First-principles data

We ran MACE-MPA-0 (machine-learned potential) on LaCeCu2Sn2 (P-6m2, no. 187) and found that its Voigt–Reuss–Hill shear modulus is 35.29 GPa, its Hill-averaged Young's modulus is 88.07 GPa, its second-order elastic constant C11 is 135.4 GPa, its second-order elastic constant C12 is 42.47 GPa, its second-order elastic constant C13 is 44.67 GPa and its second-order elastic constant C33 is 52.35 GPa.

We ran PBEsol on HfSTe (F-43m) and found that its Voigt–Reuss–Hill shear modulus is 19.34 GPa, its Hill-averaged Young's modulus is 49.81 GPa, its second-order elastic constant C11 is 61.55 GPa, its second-order elastic constant C12 is 27.87 GPa, its second-order elastic constant C44 is 21.21 GPa and its Voigt-Reuss-Hill Poisson ratio ν_VRH is 0.288.

When KHgF3 (Pm-3m, no. 221) is calculated with r2SCAN, the Voigt–Reuss–Hill shear modulus is 13.61 GPa, the Hill-averaged Young's modulus is 37.97 GPa, the second-order elastic constant C11 is 103.9 GPa, the second-order elastic constant C12 is 38.38 GPa and the second-order elastic constant C44 is 6.84 GPa.

We ran MACE-MPA-0 (machine-learned potential) on TiZnSn (P63/mmc) (on the lattice of TiZnAl) and found that its Voigt–Reuss–Hill shear modulus is 85.66 GPa, its Hill-averaged Young's modulus is 223.4 GPa, its second-order elastic constant C11 is 317.3 GPa, its second-order elastic constant C12 is 160.6 GPa, its second-order elastic constant C13 is 145.7 GPa and its second-order elastic constant C33 is 215.0 GPa.

We ran PET-OMAD-S (machine-learned potential) on CaIn2CdCl6 (R3, no. 146) and found that its Voigt–Reuss–Hill shear modulus is 7.47 GPa, its Hill-averaged Young's modulus is 20.46 GPa, its second-order elastic constant C11 is 43.44 GPa, its second-order elastic constant C12 is 31.82 GPa, its second-order elastic constant C13 is 19.77 GPa and its second-order elastic constant C33 is 25.15 GPa.

When Ag9Li (Pmmm, no. 47) is calculated with PBEsol, the Voigt–Reuss–Hill shear modulus is 35.77 GPa, the Hill-averaged Young's modulus is 96.22 GPa, the Voigt-Reuss-Hill Poisson ratio ν_VRH is 0.345, the polycrystalline P-wave velocity is 3.914 km s⁻¹, the transverse elastic wave velocity in the polycrystal is 1.905 km s⁻¹ and the Debye temperature (elastic) is 250.4 K.

We ran MACE-MPA-0 (machine-learned potential) on ordered AlP0.25As0.25Sb0.5 (Amm2, no. 38) (P = 1 GPa) and found that its Voigt–Reuss–Hill shear modulus is 30.71 GPa, its Hill-averaged Young's modulus is 80.51 GPa, its Voigt-Reuss-Hill Poisson ratio ν_VRH is 0.311, its polycrystalline P-wave velocity is 5.445 km s⁻¹, its transverse elastic wave velocity in the polycrystal is 2.852 km s⁻¹ and its Debye temperature (elastic) is 324.2 K.

When Ti3WCu3 (R3m, no. 160) is calculated with EAM (force field), the Voigt–Reuss–Hill shear modulus is 34.57 GPa, the Hill-averaged Young's modulus is 94.10 GPa, the second-order elastic constant C11 is 170.7 GPa, the second-order elastic constant C12 is 81.94 GPa, the second-order elastic constant C13 is 76.80 GPa and the second-order elastic constant C33 is 206.6 GPa.

We ran PET-OMat-S (machine-learned potential) on ZrNi2In3 (P6/mmm, no. 191) and found that its Voigt–Reuss–Hill shear modulus is 47.41 GPa, its Hill-averaged Young's modulus is 124.2 GPa, its second-order elastic constant C11 is 149.6 GPa, its second-order elastic constant C12 is 80.44 GPa, its second-order elastic constant C13 is 83.77 GPa and its second-order elastic constant C33 is 188.9 GPa.

When LaCoGeN (P4/nmm) is calculated with MACE-MPA-0 (machine-learned potential), the Voigt–Reuss–Hill shear modulus is 51.79 GPa, the Hill-averaged Young's modulus is 135.2 GPa, the second-order elastic constant C11 is 158.8 GPa, the second-order elastic constant C12 is 72.48 GPa, the second-order elastic constant C13 is 99.94 GPa and the second-order elastic constant C33 is 202.3 GPa.

When MgInGaTe4 (I-4) is calculated with MACE-MPA-0 (machine-learned potential), the Voigt–Reuss–Hill shear modulus is 14.24 GPa, the Hill-averaged Young's modulus is 36.33 GPa, the second-order elastic constant C11 is 37.17 GPa, the second-order elastic constant C12 is 20.61 GPa, the second-order elastic constant C13 is 21.84 GPa and the second-order elastic constant C33 is 40.77 GPa.

When ZrSe2 (R-3m, no. 166) (using the SnSe2 cell parameters) is calculated with r2SCAN+D3(BJ), the Voigt–Reuss–Hill shear modulus is 16.73 GPa, the Hill-averaged Young's modulus is 42.30 GPa, the second-order elastic constant C11 is 108.5 GPa, the second-order elastic constant C12 is 21.13 GPa and the second-order elastic constant C13 is 7.85 GPa.

When W4NiGaS8 (F-43m, no. 216) is calculated with PET-OMat-S (machine-learned potential), the Voigt–Reuss–Hill shear modulus is 19.63 GPa, the Hill-averaged Young's modulus is 55.66 GPa, the second-order elastic constant C11 is 160.6 GPa, the second-order elastic constant C12 is 88.54 GPa, the second-order elastic constant C44 is 12.76 GPa and the Voigt-Reuss-Hill Poisson ratio ν_VRH is 0.418.

We ran r2SCAN on NpGa2 (Fd-3m, no. 227) (remark: doubtful) and found that its Voigt–Reuss–Hill shear modulus is 46.80 GPa, its Hill-averaged Young's modulus is 117.6 GPa, its second-order elastic constant C11 is 156.8 GPa, its second-order elastic constant C12 is 42.45 GPa, its second-order elastic constant C44 is 40.94 GPa and its Voigt-Reuss-Hill Poisson ratio ν_VRH is 0.257.

We ran PET-OMat-S (machine-learned potential) on Ti6NiBi2 (P-62m, no. 189) and found that its Voigt–Reuss–Hill shear modulus is 44.51 GPa, its Hill-averaged Young's modulus is 116.9 GPa, its second-order elastic constant C11 is 165.1 GPa, its second-order elastic constant C12 is 84.04 GPa, its second-order elastic constant C13 is 79.93 GPa and its second-order elastic constant C33 is 128.3 GPa.

When Sc4SnC2Se (P-6m2) is calculated with PET-OMat-S (machine-learned potential), the Voigt–Reuss–Hill shear modulus is 69.29 GPa, the Hill-averaged Young's modulus is 168.1 GPa, the second-order elastic constant C11 is 203.8 GPa, the second-order elastic constant C12 is 50.44 GPa, the second-order elastic constant C13 is 40.84 GPa and the second-order elastic constant C33 is 206.6 GPa.

We ran PET-OMat-S (machine-learned potential) on MgLaFe2Sb2 (P-3m1) and found that its Voigt–Reuss–Hill shear modulus is 38.85 GPa, its Hill-averaged Young's modulus is 99.94 GPa, its second-order elastic constant C11 is 152.2 GPa, its second-order elastic constant C12 is 43.16 GPa, its second-order elastic constant C13 is 49.70 GPa and its second-order elastic constant C33 is 116.2 GPa.

When Rb2AsSiH (P21/m, no. 11) is calculated with PET-MAD-S 1.6 (machine-learned potential), the Voigt–Reuss–Hill shear modulus is 13.35 GPa, the Hill-averaged Young's modulus is 33.56 GPa, the Voigt-Reuss-Hill Poisson ratio ν_VRH is 0.257, the polycrystalline P-wave velocity is 3.524 km s⁻¹, the transverse elastic wave velocity in the polycrystal is 2.015 km s⁻¹ and the Debye temperature (elastic) is 220.1 K.

We ran PBEsol on AgGaCl3Br (P1, no. 1) and found that its Voigt–Reuss–Hill shear modulus is 3.07 GPa, its Hill-averaged Young's modulus is 7.91 GPa, its Voigt-Reuss-Hill Poisson ratio ν_VRH is 0.287, its polycrystalline P-wave velocity is 1.730 km s⁻¹ and its transverse elastic wave velocity in the polycrystal is 0.945 km s⁻¹.

When Ti3Ru2Fe (P4/mmm, no. 123) is calculated with MACE-MPA-0 (machine-learned potential), the Voigt–Reuss–Hill shear modulus is 102.1 GPa, the Hill-averaged Young's modulus is 261.8 GPa, the second-order elastic constant C11 is 394.8 GPa, the second-order elastic constant C12 is 97.06 GPa, the second-order elastic constant C13 is 109.9 GPa and the second-order elastic constant C33 is 380.5 GPa.

We ran r2SCAN on Hg2MgSeTe2 (P3m1) (on the lattice of Hg2CdSeTe2) and found that its Voigt–Reuss–Hill shear modulus is 14.65 GPa, its Hill-averaged Young's modulus is 38.83 GPa, its second-order elastic constant C11 is 62.81 GPa, its second-order elastic constant C12 is 28.67 GPa, its second-order elastic constant C13 is 22.02 GPa and its second-order elastic constant C33 is 63.13 GPa.

When AgCuNiSn (Pmmm, no. 47) is calculated with PET-OMat-S (machine-learned potential), the Voigt–Reuss–Hill shear modulus is 34.34 GPa, the Hill-averaged Young's modulus is 93.52 GPa, the Voigt-Reuss-Hill Poisson ratio ν_VRH is 0.362, the polycrystalline P-wave velocity is 4.102 km s⁻¹, the transverse elastic wave velocity in the polycrystal is 1.909 km s⁻¹ and the Debye temperature (elastic) is 257.4 K.

When BaSrGa4O8 (P1) is calculated with MACE-MPA-0 (machine-learned potential), the Voigt–Reuss–Hill shear modulus is 31.86 GPa, the Hill-averaged Young's modulus is 81.05 GPa, the Voigt-Reuss-Hill Poisson ratio ν_VRH is 0.272, the polycrystalline P-wave velocity is 4.642 km s⁻¹, the transverse elastic wave velocity in the polycrystal is 2.597 km s⁻¹ and the Debye temperature (elastic) is 342.5 K.

We ran MACE-MPA-0 (machine-learned potential) on rutile GeO2 (P42/mnm, no. 136) and found that its Voigt–Reuss–Hill shear modulus is 129.6 GPa, its Hill-averaged Young's modulus is 320.8 GPa, its second-order elastic constant C11 is 275.3 GPa, its second-order elastic constant C12 is 139.3 GPa, its second-order elastic constant C13 is 146.4 GPa and its second-order elastic constant C33 is 474.8 GPa. Experimentally, it has a shear modulus of 150 GPa (tetragonal, isotropic average), a Young's modulus of 378 GPa (tetragonal, isotropic average), a C11 of 337.2 GPa (single crystal, ultrasonics), a C12 of 188.2 GPa (single crystal, ultrasonics), a C13 of 187.4 GPa (single crystal, ultrasonics) and a C33 of 599.4 GPa (single crystal, ultrasonics).